We ran PBEsol on In$_{2}$AlPAs$_{2}$ [#8] and found that its average electron effective mass is 0.04 m_0.
We ran PBE on ordered Sc$_{0.5}$In$_{0.5}$N [#156] and found that its calculated electronic band gap is 1.2 eV.
We ran LDA on ZrNbB$_{4}$ [#191] and found that its formation energy from the elements is -1.0 eV per atom.
We ran PBEsol on TiCo2NiSi2 [Pmc21] (+3% uniaxial strain along [100]) and found that its distance from titanium to the furthest atom in its first coordination sphere is 2.690 Å and its average Poisson strain is -1.164 %.
When HfSn$_{3}$Se$_{8}$ [#121] is calculated with PBEsol, the V/N is 25 Å³/atom.
We ran SevenNet-0 (machine-learned potential) on Sc$_{2}$H$_{3}$P$_{3}$O$_{9}$ [#176] (+3.6% (0001) biaxial strain) and found that its frequency of the lowest Γ-point optical mode (negative values denote imaginary frequencies) is 73.34 cm-1.
We ran PBE on HoFe4Ge2 [P4_2/mnm] and found that its formation energy from the elements is -0.3 eV per atom.
When B2 NaI is calculated with GW (G₀W₀@PBEsol), the calculated electronic band gap is 4.0 eV. Experimentally, NaI (rock salt, Fm-3m) has a band gap of 5.9 eV (mostly low-temperature values).
We ran PBE on ordered WS$_{1.5}$Se$_{0.5}$ [#8] (at p = 4 GPa) and found that its hole effective mass (harmonic mean over directions) is 0.564 m_0.
When TiTaSi2 [R-3m] (+2% biaxial strain in the (0001) plane) is calculated with PBE, the density of states N(E) averaged over approximately E$_{F}$ ± 0.2 eV is 0.611 states/eV per atom, the mean Fermi speed is 4.065 10⁵ m/s, the strain energy E$_{s}$ is 3.530 meV per atom and the mean in-plane normal stress in the tension-positive convention is 1.565 GPa.
We ran LDA+SOC on WS2 [P63/mmc] (+4.5% uniaxial strain along [1-100]) (remark: without LO-TO splitting) and found that its highest Γ-point phonon frequency is 432 cm-1. In experiments on WS2 (P63/mmc), the highest zone-centre phonon is 438 cm⁻¹ (at 300 K, by infrared reflectance, on a pressed pellet).
We ran LDA (VWN) on breithauptite (NiSb) [#194] and found that its density of states N(E) averaged over approximately E$_{F}$ ± 0.2 eV is 0.551 states/eV per atom and its mean Fermi speed is 5.956 10⁵ m/s.
We ran GW (G₀W₀@PBE) on tetragonal BaTiO$_{3}$ and found that its calculated electronic band gap is 3.4 eV. When BaTiO3 (P4mm) is measured, the band gap is 3.2 eV (tetragonal, approximate).
We ran PBEsol on Ni$_{5}$AuZn$_{6}$ [#47] and found that its unit-cell edge length a is 3.383 Å, its lattice parameter b is 5.351 Å, its lattice constant c is 8.031 Å, its density ρ is 10.08 g/cc, its average nearest-neighbour interatomic distance is 2.509 Å and its minimum first-shell distance around Zn is 2.478 Å.
We ran PBE+U on NaGd3F10 [Fm-3m] and found that its unit-cell edge length a is 11.84 Å.
When GaSb [P63mc] (on the lattice of InSb) is calculated with PBE (remark: doubtful), the elastic stiffness constant C$_{44}$ is 17.91 GPa, the polycrystalline Poisson's ratio ν (Hill average) is 0.047, the aggregate compressional wave velocity V$_{P}$ is 3.104 km/s, the transverse sound velocity v$_{t}$ of the polycrystalline aggregate is 2.140 km/s and the Debye temperature from elastic wave velocities is 209.8 K. Measurements on unstrained GaSb (F-43m) find a longitudinal speed of sound of 4.26 km/s (298 K), a transverse speed of sound of 2.52 km/s and a Debye temperature of 266 K. Measurements on unstrained GaSb (zincblende, F-43m) find a Poisson's ratio of 0.31.